r²SCAN predicts that LaCaNiCu [Amm2, orthorhombic] has an electrical resistivity at 300 K of 49.6 μΩ cm.

r2SCAN+rVV10+SOC predicts that Ca2MnI6 [P-31m, trigonal] has a largest local magnetic moment (spin contribution) of 4.490 μB and a maximum absolute site-resolved orbital moment m_orb of 0.014 μB.

SevenNet-0+D3(BJ) (machine-learned potential) gives Cd3HgBe2Te6 [P3m1] (remark: without LO-TO splitting) a highest phonon wavenumber at q = 0 (without LO–TO splitting) of 439 cm⁻¹.

MACE-MPA-0 (machine-learned potential) predicts that LaNiPdAs2 [I-4m2, tetragonal] (+1% biaxial strain in the (110) plane) has a ΔE vs. the undeformed cell of 1.220 meV/atom and a mean in-plane stress σ_∥ (positive = tensile) of 1.049 GPa.

HSE predicts that BiGa3Te6 [R3m, rhombohedral] (on the lattice of BiSb3Te6) has a calculated E_g of 0.00 eV.

PBE0 gives Al4PAs3 [P-4m2, tetragonal] (+2% biaxial strain in the (001) plane) a calculated lowest direct band-gap energy E_dir of 2.701 eV.

PET-OMAD-S (machine-learned potential) gives MgYPt2 [Fm-3m, cubic] (remark: without LO-TO splitting) a highest phonon wavenumber at q = 0 (without LO–TO splitting) of 245 cm⁻¹.

GGA-PBEsol predicts that Li2HgBr4 [P-42m, tetragonal] has a static ε_r of 7.3.

MACE-MPA-0 (machine-learned potential) predicts that TaIr [Cmmm] (on the lattice of VIr) (remark: without LO-TO splitting) has a highest phonon wavenumber at q = 0 (without LO–TO splitting) of 259 cm⁻¹.

GGA-PBEsol gives YAu2Mg2 [I4/mmm] a free-carrier plasma energy averaged over all directions of 5.870 eV, a bare in-plane plasma frequency ω_p,ab of 5.946 eV, an intraband plasma energy for polarisation parallel to the c axis of 5.716 eV, a direction-averaged ρλ of 10.84 10⁻¹⁶ Ω m², a basal-plane ρλ of 10.47 10⁻¹⁶ Ω m² and a (ρλ)_c of 11.64 10⁻¹⁶ Ω m².

GGA-PBEsol predicts that MnRuAl [P4/nmm, tetragonal] (on the lattice of MnFeAl) has a mean density of states in a window of roughly ±0.2 eV centred on E_F of 0.963 states/eV per atom.

r²SCAN gives Cu4Hg2SiGeS8 [Pm, monoclinic] a volume of 19.6 Å³/atom.

LDA predicts that NaBeP [P4/nmm, tetragonal] has a lowest zone-center optical phonon frequency (negative if imaginary) of 157.5 cm⁻¹.

PET-OMat-S+D3(BJ) (machine-learned potential) gives rhombohedral beta-CuCNS a volume of 16.7 Å³/atom. Measurements on CuCNS (Pbca) find a volume of 16.53 Å³/atom (diffraction).

PET-OMat-S (machine-learned potential) predicts that NiAgTe [F-43m, cubic] (remark: without LO-TO splitting) has a highest phonon wavenumber at q = 0 (without LO–TO splitting) of 175 cm⁻¹.

GGA-PBEsol predicts that SrPd2P4 [I4/mmm, tetragonal] (remark: without LO-TO splitting) has a highest phonon wavenumber at q = 0 (without LO–TO splitting) of 521 cm⁻¹.

rev-vdW-DF2 predicts that CaHgI2 [R-3m, rhombohedral] has a calculated E_g of 3.26 eV.

LDA gives PtSSe [C2/m, monoclinic] a calculated lowest direct band-gap energy E_dir of 0.810 eV.

PET-OMAD-S (machine-learned potential) predicts that Y6InBiO2 [Fm-3m, cubic] (+1% uniaxial strain along [110], other dimensions held) has a lowest zone-center optical phonon frequency (negative if imaginary) of 80.54 cm⁻¹.

HSE gives MgS2 [Pa-3] (-2% biaxial strain in the (001) plane) a calculated E_g of 3.60 eV.

HSE06+D3(BJ) gives AgAuCl4 [C2/c] a volume of 24.1 Å³/atom. Measurements on it find a volume of 24.88 Å³/atom (diffraction).

SevenNet-l3i5 (machine-learned potential) predicts that Cs2NaAsF6 [Fm-3m, cubic] has a volume of 18.4 Å³/atom.

r²SCAN gives potassium trithiotellurite [Cc, monoclinic] a lowest zone-center optical phonon frequency (negative if imaginary) of 47.52 cm⁻¹, an average high-frequency dielectric constant of 3.655 and a n_∞ (orientational average) of 1.912.

SevenNet-l3i5 (machine-learned potential) predicts that Fe2Co3Si [P-3m1, trigonal] has a lowest zone-center optical phonon frequency (negative if imaginary) of 81.02 cm⁻¹.